- dizirconium silicide (Zr2Si) (I4/mcm, tetragonal), uniaxial strain ε = +2.4% along [110]: HSE06 calculated band gap 0.00 eV; vs measured: unstrained Zr2Si (tetragonal, I4/mcm): band gap = 0 eV (metallic, no gap)
- Bi2SbS2 (C2/m, monoclinic), (001) in-plane biaxial strain of +1.5%: r2SCAN calculated band gap 0.50 eV
- C5FeS5 (C2/c), at 4 GPa: HSE06 calculated band gap 2.19 eV
- Sn4SSeTe2 (Cmmm), on the lattice of Ge4SSeTe2: PBEsol calculated band gap 0.00 eV
- B2 YbZn: r2SCAN calculated band gap 0.00 eV
- In2GaN3 (Immm, orthorhombic): HSE06 calculated band gap 1.35 eV
- Ti4Al3 (P6/mmm), -1% uniaxial strain along [11-20]: OFR2 calculated band gap 0.00 eV
- GdAuGe (P63/mmc, hexagonal): PBEsol calculated band gap 0.00 eV
- TiSi (P213): LDA (VWN) calculated band gap 0.00 eV; vs measured: TiSi (Pnma): band gap = 0 eV (metallic, no gap)
- TlAgCdS2 (P2/c), on the lattice of KAgCdS2: HSE06 calculated band gap 2.31 eV
- MnAl2TiO6 (R3, rhombohedral), (0001) in-plane biaxial strain of -0.5%: r2SCAN+rVV10 (remark: not the ground state) calculated band gap 1.54 eV
- TiSn3Se8, nanosheet, uniaxially strained in-plane by +1.5%, normal to a shortest lattice vector, remaining dimensions unchanged: r2SCAN (remark: doubtful: the gap is so narrow that the bands may be crossed or inverted) calculated band gap 0.13 eV
- C2H4O2SSe (Pc, monoclinic): RS-DDH calculated band gap 5.63 eV
- C16H4I4N4 (P-1, triclinic): HSE06+D3 calculated band gap 2.03 eV
- Nb2V3Mo (R-3m, rhombohedral), (0001) in-plane biaxial strain of -2%: mBEEF calculated band gap 0.00 eV
- Ni2RuTaO6 (R3, rhombohedral): PBEsol calculated band gap 0.00 eV
- CaSnN2 (Pmmn), on the lattice of CaTiN2: HLE17 calculated band gap 1.34 eV; vs measured: unstrained CaSnN2 (R-3m): band gap = 2.3 eV (UV-vis diffuse reflectance)
- AgGaCl4 (P-1): r2SCAN+D3(BJ) calculated band gap 3.53 eV
- Ta2MoWS8 (Pmm2, orthorhombic): LDA calculated band gap 0.00 eV
- TiPt3S3Te4Se (Cm): HSE06+D3(BJ) calculated band gap 0.00 eV
- ordered VS0.8Se1.2 (P3m1, trigonal), uniaxially strained by -3.6% along [1-100], zero transverse strain: rev-vdW-DF2 calculated band gap 0.00 eV
- Y2Au4In3 (P-3m1, trigonal): HSEsol calculated band gap 0.00 eV
- C8H12P4 (P-1, triclinic), external pressure of 1.5 GPa: HSE06+D3(BJ) calculated band gap 2.80 eV
- HMgOF (Pmn21, orthorhombic): r2SCAN-L calculated band gap 5.43 eV
- KSiO2H (Cmcm, orthorhombic), in the unit cell of KCO2H: DSH calculated band gap 5.14 eV
- C8H4N2 (P21/c, monoclinic), external pressure of 1.5 GPa: SCAN0 calculated band gap 4.92 eV
- MnCo2Pt9 (P4/mmm, tetragonal): r2SCAN calculated band gap 0.00 eV
- MgPbSn2Te4 (Imma, orthorhombic), Imma-type order, 62% pairs of dissimilar atoms: HSE06 calculated band gap 0.00 eV
- Cu2HgGeSe2Te2 (Fmm2, orthorhombic): LDA calculated band gap 0.00 eV
- Sc2Pb3Ge (Pm, monoclinic): MGGAC calculated band gap 0.00 eV
- Rh2GeAs (Pmc21, orthorhombic): rev-vdW-DF2 calculated band gap 0.00 eV
- Ir2CoPtSi2 (P3m1, trigonal): rev-vdW-DF2 calculated band gap 0.00 eV